DFT results

DFT-r2SCAN run on Th2B2C3 (space group Pnnm) finished: magnetic moment per atom = 0.0 μ_B/atom
r2SCAN+rVV10 run on Hg3AsBr3 (space group Pnma) finished: atomic volume = 29 Å³/atom
DFT-r2SCAN run on Fe13Ge3 (space group Pm-3m) finished: incompressibility = 148 GPa
DFT-r2SCAN run on HfNiH3 (space group Cmcm) finished: shear modulus μ = 76 GPa, elastic modulus (E) = 198 GPa
DFT-r2SCAN run on Cs2Pd3 (space group C2/m) (remark: the magnetic order is undecided) finished: largest atomic magnetic moment = 0.01 Bohr magnetons, saturation magnetisation μ_0M_s = 0.01 T, modulus of the electron spin polarization P(E_F) = 7 %
r2SCAN+rVV10 run on Ca3AsN (space group Pnma) finished: atomic volume = 21 Å³/atom [expt.: volume = 21.59 Å³/atom (diffraction)]
DFT-r2SCAN run on ScIr3B2 (space group P6/mmm) (remark: the magnetic order is undecided) finished: magnetic moment per atom = 0.0 μ_B/atom
r2SCAN+rVV10 run on Sr6HfO8 (space group Fm-3m) finished: atomic volume = 17 Å³/atom
PBEsol+DMFT at 600 K, paramagnetic run on RuNbO4 (space group I41md) finished: equal-time local moment from DMFT = 1.454 Bohr magnetons, long-time local moment from DMFT = 0.72 Bohr magnetons, paramagnetic DMFT band gap = 0.0 eV
r2SCAN+U run on CaMoO3 (space group Pnma) finished: formation energy from the elements = -2.6 eV per atom [expt.: formation enthalpy = -299.4 kcal/mol (298 K)]
DFT-r2SCAN run on Mo3Mn3B8 (space group Pmm2) finished: atomic volume = 9 Å³/atom
DFT-r2SCAN run on RbNiAs (space group P4/nmm) finished: atomic volume = 31 Å³/atom